DFT results

1. Ca2Sc2Si2O in I4/mmm: SevenNet-l3i5 (machine-learned potential) (remark: without LO-TO splitting) highest phonon wavenumber at q = 0 (without LO–TO splitting) 297 1/cm
2. HfPtZn2 in Fm-3m, #225: r2SCAN average volume per atom 15.3 Å³/atom
3. tetragonal LaSeF: LDA (remark: doubtful) static dielectric constant κ 16.9
4. Al4NP2Sb in P3m1, #156, on the lattice of Ga4NP2Sb: r2SCAN calculated energy band gap 0.00 eV
5. Cd7HgTe8 in P3m1, #156: r2SCAN conduction-band effective mass 0.08 m_0
6. 10H-SiC in P3m1, #156, at 16 GPa: Tersoff (force field) average volume per atom 9.7 Å³/atom [experiment: SiC (P3m1) at ambient pressure: volume 10.34 Å³/atom (diffraction)]
7. Ba4ClF7 in Pm, #6: mBEEF average volume per atom 21.3 Å³/atom
8. Sn3Ge3Se3STe2 in Cm, #8: LDA (remark: doubtful: it includes the strain energy of another functional's geometry) formation energy per atom -0.28 eV/atom
9. Li2CsCl3 in Immm, #71, on the lattice of Li2TlCl3: BEEF-vdW (remark: doubtful: the result may have an error that comes from the set-up or the analysis) lowest zone-centre optic mode frequency (negative when imaginary) -349.6 1/cm
10. TaCr2S6 in C2/m, #12: rVV10 average volume per atom 18.9 Å³/atom
11. MoTaAlC in P6_3mc, #186: r2SCAN formation energy per atom -0.40 eV/atom
12. CdI2-type NiO2, -1.6% uniaxial strain along [1-100]: rVV10 (remark: doubtful: it relaxed to a cell whose proportions differ from the given one's by over 8%) average volume per atom 9.9 Å³/atom
13. BaLaN in P4/nmm, #129: HSE06 (remark: doubtful: differences from other cells or methods may come from unequal k-meshes, smearings or other settings; without LO-TO splitting) highest phonon wavenumber at q = 0 (without LO–TO splitting) 383 1/cm
14. CsLiZnS2 in I-4m2, #119: HSE06 calculated energy band gap 3.71 eV
15. BeCd3SeTe3 in Pmm2, #25: MS-PBEl formation energy per atom -0.43 eV/atom
16. CaYCuAg in F-43m: LDA average volume per atom 20.9 Å³/atom
17. MgCrO2 in P4/mmm, #123: MACE-MPA-0 (machine-learned potential) (remark: not the ground state) lowest zone-centre optic mode frequency (negative when imaginary) 177.4 1/cm
18. Ba2ZrSnO6 in Fm-3m, at 4.5 GPa: PBEsol calculated energy band gap 4.48 eV [experiment: BaZr0.5Sn0.5O3 (alloy, Pm-3m) at ambient pressure: band gap 4.2 eV (UV-vis diffuse reflectance at room temperature)]
19. Sb4Se4BrCl3 in P3m1, -3.6% uniaxial strain along [1-100], other dimensions held: rVV10 strain-induced change in total energy 7.913 meV atom⁻¹, stress along the uniaxial loading direction (positive for tension) -2.483 GPa
20. Hf2CSe in P6_3/mmc, #194: SCAN+rVV10 D(E) averaged from about 0.2 eV below to about 0.2 eV above EF 0.169 states/eV per atom
21. RbKNaSb in F-43m: PBEsol (remark: doubtful) static dielectric constant κ 17.2
22. LaIrBiO6 in P312: r2SCAN a 5.504 Å, c lattice constant 5.057 Å, ρ 7.962 g cm⁻³, mean distance to the closest neighbouring atom 2.045 Å
23. Ta2VMnCo2 in C2/m: WC calculated energy band gap 0.00 eV
24. MgCuInSn in P3m1, #156: PET-MAD-S 1.6 (machine-learned potential) lowest zone-centre optic mode frequency (negative when imaginary) 76.78 1/cm